Calculated properties

formula	space group	system	functional	remark	result	lab value
alpha-GeTe	R3m	-1.5% isotropic strain within the (0001) plane	WC	-	volume 26.6 Å³/atom	unstrained GeTe (Fm-3m): volume 27.16 Å³/atom (diffraction)
MoSeTe	P-6m2	+1.5% biaxial strain in the (0001) plane	rev-vdW-DF2	doubtful: the gap is so narrow that the bands may be inverted	hole mass (harmonic mean over directions) 0.856 m_e	-
antiperovskite La3InN	Pm-3m	at 1 GPa	r2SCAN meta-GGA	-	density of states within about 0.2 eV of the Fermi level 0.435 states/eV per atom	-
trigonal WMoN₂	P3m1	-	PET-OMat-S (machine-learned potential)	-	bulk modulus 280 GPa	-
CsCl-type CsBr	Pm-3m	-	DFT (PBEsol)	-	static permittivity 8.0	static permittivity 6.51 (298 K, at 2 MHz)
BaPbHf2O6	P4/mmm	-	r2SCAN+SOC	-	volume 14.3 Å³/atom	-
C	-	isolated sheet, strained -1% along both in-plane axes	r2SCAN meta-GGA	-	work function 4.18 eV	-
ZrTi3Si4	Pm	-	r2SCAN meta-GGA	-	volume 15.5 Å³/atom	-
ScTaO4	P-4m2	-	MS2	doubtful: it includes the strain energy of another functional's geometry	energy of formation -3.21 eV/atom	-
GeSiN2O	P21	+3% biaxial strain in the (100) plane, other dimensions held	DFT (PBE)	-	mean distance to the nearest neighbour 1.723 Å; shortest distance from Si to its first shell of neighbours 1.649 Å; longest distance from Si to its first shell of neighbours 1.765 Å	-
In3GaSe3S	P3m1	-	PET-OMat-S+D3(BJ) (machine-learned potential)	-	volume 27.2 Å³/atom	-
cubic GeSe	-	-	DFT-LDA	-	volume 20.9 Å³/atom	GeSe (Pnma): volume 22.91 Å³/atom (diffraction)
wurtzite GaAs	-	-	DFT (PBEsol)	without LO-TO splitting	top optical phonon 268 cm-1	GaAs (P63mc): highest zone-centre phonon 267 cm⁻¹ (nanostructure, Raman scattering at room temperature)
trigonal Cd₅ZnS₆	P3m1	-0.5% isotropic strain within the (0001) plane	Stillinger-Weber (force field)	-	energy relative to the unstrained cell 0.526 meV/atom; mean in-plane stress, positive in tension -0.725 GPa	-
monoclinic MgCd₂ZnTe₄	Cm	-	GLLB-SC	-	hole mass (harmonic mean over directions) 0.276 m_e	-
tetragonal InGa₂AlP₄	P-4m2	uniaxial strain ∥ [001]: +1.5%	PET-OMat-S (machine-learned potential)	-	volume 22.3 Å³/atom	-
hexagonal Hf₃C₂	P6₃/mmc	-	r2SCAN meta-GGA	-	volume 15.1 Å³/atom	-
orthorhombic PbHfO₃	Amm2	-1.2% isotropic strain within the (100) plane	DFT (PBEsol)	-	mean electron mass 0.32 m_e	-
tetragonal In₂BAlN₄	I-4	-1% isotropic strain within the (001) plane	DFT (PBEsol)	-	lattice constant a 4.519 Å; lattice constant c 8.639 Å; density 6.090 g/cm³; mean distance to the nearest neighbour 1.778 Å; shortest distance from In to its first shell of neighbours 2.141 Å; longest distance from In to its first shell of neighbours 2.177 Å	-
CaF2-type CoSi₂	-	under an applied pressure of 10 GPa	PET-OMat-S (machine-learned potential)	without LO-TO splitting	top optical phonon 364 cm-1	-
rhombohedral In₂GaAlP₄	R3m	under an applied pressure of 2 GPa	r2SCAN meta-GGA	-	volume 22.4 Å³/atom	-
monoclinic Ga₂AlInAsSb₃	Cm	-	MACE-MPA-0 (machine-learned potential)	-	volume 29.6 Å³/atom	-
hexagonal WMoS₄	P-6m2	under an applied pressure of 6 GPa	PBE+D3(BJ)	-	lattice constant a 3.104 Å; lattice constant c 11.51 Å; density 7.056 g/cm³; mean distance to the nearest neighbour 2.385 Å; shortest distance from S to its first shell of neighbours 2.380 Å; longest distance from S to its first shell of neighbours 2.390 Å	-
orthorhombic VTa₃Si₄	Pmmm	-	DFT-LDA	doubtful: it includes the strain energy of another functional's geometry	energy of formation -0.29 eV/atom	-
tetragonal Ga₄PNSb₂	I-4	-	HSE06@PBE	-	calculated smallest direct gap 1.073 eV	-
cubic MnFeCo₆	Fm-3m	lattice fixed to that of MnFePd₆	r2SCAN meta-GGA	-	bulk modulus 25 GPa	-
tetragonal V₃NbC₄	P4/mmm	-	MACE-MPA-0 (machine-learned potential)	-	bulk modulus 311 GPa	-
Sc2InGaO6	R3	-2.25% uniaxial strain along [11-20], other dimensions held	DFT (PBE)	-	energy relative to the unstrained cell 5.981 meV/atom; uniaxial stress, positive in tension -6.856 GPa	-
LiCu3	I4/mmm	-1.5% biaxial strain in the (110) plane	MS2	-	density of states within about 0.2 eV of the Fermi level 0.302 states/eV per atom; mean Fermi velocity 8.901 10⁵ m/s	-
γ-P₃N₅	Imm2	-	DFT (PBEsol)	-	volume 9.3 Å³/atom	volume 9.25 Å³/atom (diffraction)
orthorhombic tridymite (SiO2)	C2221	+1% uniaxial strain along [100], other dimensions held	DFT (PBE)	doubtful	hole mass (harmonic mean over directions) 2.346 m_e	-
BaCaSi4	P2/m	+1% uniaxial strain along [010]	DFT (PBEsol)	-	density of states within about 0.2 eV of the Fermi level 0.204 states/eV per atom	-